Simulation summary

1. O₈V₃Zn (space group #45): r²SCAN+U bulk modulus 121 GPa
2. BeGeN₂ (space group #33): HSE06 calculated VBM–CBM gap 5.06 eV [experiment: BeGeN2 (Pmc21): band gap = 4.9 eV (powder, diffuse reflectance)]
3. AgLiS₄SiSr(100) (space group #82): r²SCAN surface formation energy 0.42 J m⁻²
4. Lu₂O₂Pb(101) (space group #139): r²SCAN work function φ 2.61 eV